orthorhombic GaCrO$_4$ (Cmcm), (111) slab / DFT-r2SCAN / surface energy 0.43 J/m²
rhombohedral PbZnH$_6$F$_{12}$ (R$\bar{3}$) / r²SCAN+rVV10 / energy of formation -1.90 eV per atom
rhombohedral Ag$_5$Hg$_2$ (R$\bar{3}$m) / optB86b-vdW / net moment 0.00 μB per atom
ilmenite-type CdTiO$_3$ / DFT-r2SCAN / shear modulus 57 GPa / Young's modulus 153 GPa [experiment: CdTiO3 (perovskite, Pnma): shear modulus 98 GPa (isotropic aggregate)]
K6Li4Ba5Mg5H30 (P1) / DFT-r2SCAN / theoretical least direct gap 3.12 eV
monoclinic Zr$_5$OsTe$_3$ (C2/m) / DFT-r2SCAN / volume 24.1 Å³ per atom
tetragonal Fe$_2$MnSi (P4$_2$/mmc), (211) slab / DFT-r2SCAN / surface energy 1.72 J/m²
hexagonal SrFeO$_3$ (P6$_3$/mmc) / r²SCAN+U / net moment 0.00 μB per atom [experiment: SrFeO3 (Pm-3m): saturation moment per atom 0.7 μB (in a saturating field, 4 K, pulsed-field magnetization along [111])]
tetragonal Ta$_5$W$_4$S$_2$ (I4/mmm) / a learned potential, on a structure that the potential relaxed and DFT didn't / volume by a learned potential, on a structure that it relaxed and DFT didn't 16.55 Å³ per atom / formation energy by a learned potential, on a structure that it relaxed and DFT didn't -0.370 eV per atom / energy above rivals by a learned potential, on a structure that it relaxed and DFT didn't 94 meV per atom
rhombohedral BiGa(BO$_3$)$_2$ (R$\bar{3}$) / DFT-HSE06 / theoretical least direct gap 5.69 eV / theoretical band gap with spin-orbit coupling 4.40 eV / density 6.21 g/cm³
β-Zn(OH)Cl, (013) slab / DFT-r2SCAN / surface energy 0.25 J/m²
RbTaO3 (P63/mmc) / DFT-r2SCAN / energy of formation -2.79 eV per atom
W3Mo4C5 (P-6m2), dilute Cu solute / DFT-r2SCAN / heat of solution of Cu 1.66 eV / heat of solution of Cu at saturation 1.66 eV / change of volume by one atom of Cu -2.8 Å³ / excess of the heat at saturation over that from the element 0.00 eV
hexagonal V$_3$Ga$_2$C$_2$ (P6$_3$/mmc), (0001) slab, sites: 2 / the study of adsorption in the RPA (on RPBE's orbitals and structures) / energy of CO on one atom less that at its best other site, in the RPA 0.11 eV
rhombohedral RbLa$_2$ThSb$_2$Te$_2$ (R$\bar{3}$m) / r²SCAN+rVV10 / volume 36.5 Å³ per atom
tetragonal Pt$_4$Cu$_2$ZnAl (P4/mmm), (112) slab / DFT-r2SCAN (remark: on (112), O next to Al and Cu, H to Cu and Pt) / energy of H2O's fragments side by side in r2SCAN -1.12 eV
MgAl2Se4 (I-4) / r²SCAN+rVV10 / bulk modulus 40 GPa
Sr2LaV2O7 (I4/mmm), (001) surface, slab: large / DFT-r2SCAN / adsorption energy of H by r2SCAN 0.43 eV
orthorhombic Ni$_2$SiP (Pbca) / DFT-r2SCAN / volume 12.3 Å³ per atom
rhombohedral Pa$_2$Ni$_9$P (R3m) / DFT-r2SCAN / net moment 0.00 μB per atom
tetragonal HfTaSi (I4/mmm) / DFT-r2SCAN / density 12.11 g/cm³ / energy above competing phases 41 meV/atom / cohesive energy 7.03 eV/atom / states at Fermi level 0.38 per eV per atom
orthorhombic LaSn$_2$Se$_2$I$_3$ (Cmcm), neutral tin vacancy defect, Sn-rich chemical potentials / DFT-r2SCAN / defect formation energy 2.22 eV
rhombohedral Mg$_2$PtCu$_3$ (R$\bar{3}$m), (10$\bar{1}$1) slab / DFT-r2SCAN / work function 3.59 eV
rhombohedral Cd$_4$In$_5$Ga$_3$S$_{16}$ (R$\bar{3}$m) / DFT-r2SCAN / energy of formation -0.77 eV per atom
rhombohedral MgTi$_4$C$_3$N$_2$ (R$\bar{3}$m) / DFT-r2SCAN / net moment 0.00 μB per atom
orthorhombic CsSrTaO$_4$ (Pnma) / DFT-r2SCAN / energy of formation -2.90 eV per atom
Fe3Zn (P42/mcm) / DFT-r2SCAN / theoretical band gap 0.00 eV
CaBiO2Cl (I4mm), scheme: MBD-FI, parts: layers / HSE06+TS (on r²SCAN+rVV10's structures) / exfoliation energy in HSE06+TS 59.4 meV/Å²
wurtzite BeSe, (11$\bar{2}$0) slab / DFT-r2SCAN / ionization potential 6.25 eV
cubic MgZn$_3$Se$_4$ (P$\bar{4}$3m) / r²SCANh / net moment 0.00 μB per atom
orthorhombic Al$_2$HfO$_5$ (Cmcm) / DFT-HSE06 / volume 11.1 Å³ per atom
B₆O₁₂Tc (P1̄, #2) / r²SCAN+rVV10 (remark: the magnetic order is undecided) / net moment 0.05 μB per atom